Computed values

compound & symmetry & system & theory & remark & highest phonon wavenumber at q = 0 (without LO–TO splitting) [cm⁻¹] & experimental value \\
\hline
Ga6 In1 N7 & R3m & - & GGA-PBEsol & without LO-TO splitting & 724 & - \\
WP & I41md & - & GGA-PBEsol & without LO-TO splitting & 450 & - \\
Al3 Ga4 N1 Sb6 & R3m & - & GGA-PBEsol & without LO-TO splitting & 579 & - \\
Bi2WO6 & Aea2 & at 4 GPa & r2SCAN meta-GGA & without LO-TO splitting & 1019 & Bi2WO6 (orthorhombic Aurivillius, Pca21) at ambient pressure: highest zone-centre phonon = 816 cm⁻¹ (powder, 300 K, Raman) \\
InGaAlN3 & P3m1 & -1% biaxial strain in the (11-20) plane & GGA-PBEsol & without LO-TO splitting & 757 & - \\
As2 Mg2 P1 Sb1 Si2 & C2 & +3% (001) biaxial strain & r2SCAN meta-GGA & without LO-TO splitting & 417 & - \\
Al4 Cu2 Rh1 & Cmmm & - & GGA-PBEsol & without LO-TO splitting & 377 & - \\
Pb5 Sr1 Te6 & C2/m & - & GGA-PBEsol & without LO-TO splitting & 125 & - \\